DFT results

Task: estimate the WC result for AlScPAs (space group P3m1, No. 156).
Answer: hole eff. mass (directional harmonic avg.) 0.390 m0

Q: What does r²SCAN give for Ga2Te5 (space group I4/m) (+2.25% uniaxial strain along [100])?
A: The calculated E_gap is 1.33 eV.
In the lab, Ga2Te5 (I4/m) shows a smallest direct gap of 1.36 eV (film, optical absorption corrected for scattering).

Task: estimate the HSE06 result for Ti2YN3 (space group P-3m1, No. 164) (using the YHf2N3 cell parameters) (remark: without LO-TO splitting).
Answer: highest phonon wavenumber at q = 0 (without LO–TO splitting) 456 cm^-1

Task: estimate the r²SCAN result for Cu2Zr2Si2AsP (space group P4mm, No. 99).
Answer: lattice parameter a 3.614 Å, c-axis lattice parameter 9.618 Å, calculated density 6.235 g/cm3 and mean NN distance 2.535 Å

Q: What does rVV10 give for Ti4SnGeAs2Te4 (space group I-42m) (at 4.5 GPa)?
A: The mean atomic volume is 20.4 Å^3/atom.

Task: estimate the PBEsol result for Pt2NiIn (space group P4/mmm).
Answer: C12 178.8 GPa, C13 174.0 GPa, C33 276.5 GPa, C44 95.58 GPa, maximum local spin moment 0.441 μ_B and Poisson's ratio (Voigt–Reuss–Hill average) 0.335

Task: estimate the PBEsol result for half-Heusler CoTiAs (space group F-43m, No. 216).
Answer: electron band mass 2.71 m0

Task: estimate the HSE06 result for Al5GaP5As (space group Cm, No. 8).
Answer: calculated E_gap 2.17 eV